| compound | space group | theory | volume [Å³/atom] | experiment |
|---|---|---|---|---|
| NaCu2SbSe4 | I-42m | DFT-HSE06 | 25.6 | - |
| NaSr$_{2}$C$_{6}$S$_{2}$ | P3m1, #156 | DFT-r2SCAN | 16.6 | - |
| CaAl$_{2}$O$_{4}$ | P2$_{1}$/m, #11 | DFT-r2SCAN | 10.3 | CaAl2O4 (P21/c): volume = 12.73 Å³/atom (diffraction) |
| ScZr2TaO8 | P-1 | DFT-r2SCAN | 10.9 | - |
| TiNbN$_{2}$ | P6$_{3}$/mmc, #194 | DFT-r2SCAN | 10.1 | - |
| Gd$_{9}$Ti$_{6}$NbO$_{28}$ | P1, #1 | DFT-r2SCAN | 12.5 | - |
| MgZnS$_{2}$ | P$\bar{4}$m2, #115 | DFT-r2SCAN | 21.1 | - |
| WO$_{3}$ | Cc, #9 | PBE0 | 16.8 | WO3 (P21/c): volume = 13.22 Å³/atom (diffraction) |
| ScAl$_{16}$N$_{17}$ | Cmc2$_{1}$, #36 | DFT-r2SCAN | 10.6 | - |
| SrYNiO4 | I4mm | DFT-r2SCAN | 12.1 | - |
| AgCu$_{2}$TaSe$_{4}$ | P$\bar{4}$2m, #111 | r²SCAN+rVV10 | 24.2 | - |
| SrCu4As3 | P4/mmm | DFT-r2SCAN | 17.3 | - |
| (NO)(BF$_{4}$) | P2$_{1}$2$_{1}$2$_{1}$, #19 | r²SCAN+rVV10 | 11.2 | - |
| Be$_{2}$SiS$_{4}$ | Pmn2$_{1}$, #31 | r²SCAN+rVV10 | 17.1 | - |
| Ca$_{6}$LaPt$_{3}$ | P6$_{3}$mc, #186 | DFT-r2SCAN | 29.6 | - |
| YCI | P21/c | r²SCAN+D4 | 25.3 | YCI (C2/m): volume = 24.03 Å³/atom (diffraction) |